Calculated properties

Q: What does DFT-r2SCAN give for the Mg-Ti-Zn compound MgTiZn [P4/nmm, #129]?
A: The volume is 18 Å^3/atom.

Task: estimate the DFT-r2SCAN result for La2IrGe3 [Fmmm].
Answer: volume 23 Å^3/atom

Task: estimate the DFT-r2SCAN result for ordered CuIn0.5Ga1.5 [P-4m2, #115].
Answer: volume 17 Å^3/atom

Q: What does r2SCAN+U give for RaV2O5 (radium vanadium oxide) [Pmmn, #59]?
A: The volume is 15 Å^3/atom.

Task: estimate the DFT-r2SCAN result for ZrRuGa2 [P21/m].
Answer: volume 16 Å^3/atom

Task: estimate the DFT-r2SCAN result for LaO2H2I [P2_1/m, #11].
Answer: volume 16 Å^3/atom

Task: estimate the r2SCAN+U result for NiSbO2 [R-3m, #166].
Answer: volume 13 Å^3/atom

Task: estimate the DFT-r2SCAN result for Y4HfPd15 [P4/mmm].
Answer: volume 17 Å^3/atom

Task: estimate the DFT-r2SCAN result for Ti2NbMo2 [R-3m].
Answer: volume 16 Å^3/atom

Task: estimate the r2SCAN+rVV10 result for KPb4S5 [C2/m].
Answer: volume 26 Å^3/atom

Q: What does DFT-r2SCAN give for C15 Laves phase BaPd2 [Fd-3m]?
A: The volume is 21 Å^3/atom.

Q: What does DFT-r2SCAN give for BaPt4Sn12 [Im-3]?
A: The volume is 25 Å^3/atom.

Q: What does DFT-r2SCAN give for Tl2CuPdCl6 (thallium copper palladium chloride) [I4/mmm, #139]?
A: The volume is 23 Å^3/atom.

Q: What does DFT-r2SCAN give for Li2MnGeSe4 [Pc]?
A: The volume is 24 Å^3/atom.

Q: What does DFT-r2SCAN give for the Co-Pd-Ag compound CoPd4Ag [P4/mmm, #123]?
A: The volume is 15 Å^3/atom.

Task: estimate the r2SCAN+rVV10 result for C11H7NO6 [P-1, #2].
Answer: volume 10 Å^3/atom

Task: estimate the DFT-r2SCAN result for the Sc-Ag-In compound Sc4Ag3In [R-3m, #166].
Answer: volume 21 Å^3/atom

Task: estimate the DFT-r2SCAN result for CuMo2O7 [P2/c].
Answer: volume 15 Å^3/atom

Q: What does DFT-r2SCAN give for NiRh2B2 [C2/c]?
A: The volume is 10 Å^3/atom.

Q: What does DFT-r2SCAN give for the Ta-W-Ru compound Ta6WRu5 [Immm, #71]?
A: The volume is 16 Å^3/atom.

Q: What does r2SCAN+rVV10 give for NbVSe4 [P-6m2]?
A: The volume is 22 Å^3/atom.

Task: estimate the DFT-r2SCAN result for the Mn-Sn compound Mn3Sn [Pmmn, #59].
Answer: volume 16 Å^3/atom
Experiment gives Mn3Sn (P63/mmc) a volume of 15.77 Å³/atom (diffraction).

Task: estimate the DFT-r2SCAN result for SrCuSi2 (strontium copper silicide) [P2_1/m, #11].
Answer: volume 19 Å^3/atom

Q: What does DFT-r2SCAN give for SrHgF6 (strontium mercury fluoride) [R-3m, #166]?
A: The volume is 14 Å^3/atom.